Calculated properties

* T′-phase lanthanum copper oxide, under uniaxial strain of +1.5% in the [100] direction: PET-OMAD-S (machine-learned potential) mean atomic volume 14.3 Å³/atom [experiment: unstrained La2CuO4 (Cmce): volume 13.63 Å³/atom (diffraction)]
* CoFe (P-6m2, #187): PBE (remark: doubtful) mean atomic volume 10.3 Å³/atom [experiment: CoFe (Pm-3m): volume 11.66 Å³/atom (diffraction)]
* EuRh6Ge4 (P-6m2, #187): PBE+U mean atomic volume 16.1 Å³/atom
* TaVC2 (P-6m2, #187), at a pressure of 3 GPa: PBE density of states at the Fermi energy 0.407 states/eV per atom, mean magnitude of the group velocity on the Fermi surface 4.450 10⁵ m/s
* trigonal yttrium oxide fluoride, -2.4% isotropic strain within the (0001) plane: PET-MAD-S 1.6 (machine-learned potential) mean atomic volume 12.9 Å³/atom [experiment: unstrained YOF (R-3m): volume 13.10 Å³/atom (diffraction)]
* GeSb2Se4 (R-3m): PET-OMAD-S (machine-learned potential) (remark: doubtful: it includes the strain energy of another functional's geometry) E_f -0.07 eV atom⁻¹
* Mn2FeNi3 (Cmmm, #65): LDA electronic density of states near the Fermi level (within about 0.2 eV) 1.389 states/eV per atom, DOS spin polarization near E_F -10.44 %, maximum local spin moment 2.130 μ_B
* PbCdSe2 (R3m, #160): SevenNet-l3i5 (machine-learned potential) lowest zone-center optical phonon frequency (negative if imaginary) 18.17 cm^-1
* HgS (P3121), at 4 GPa: LDA mean atomic volume 19.1 Å³/atom [experiment: HgS (P3221) at ambient pressure: volume 23.55 Å³/atom (diffraction)]
* In3Al2NSb4 (R3m): PET-MAD-S 1.6 (machine-learned potential) E_f 0.06 eV atom⁻¹
* epsilon-TiH2 (I4/mmm): LDA calculated E_g 0.00 eV [experiment: TiH2 (phase not stated): band gap 0 eV (a metal, no gap)]
* Fe6AlPN2 (I-42m, #121): PBE calculated E_g 0.00 eV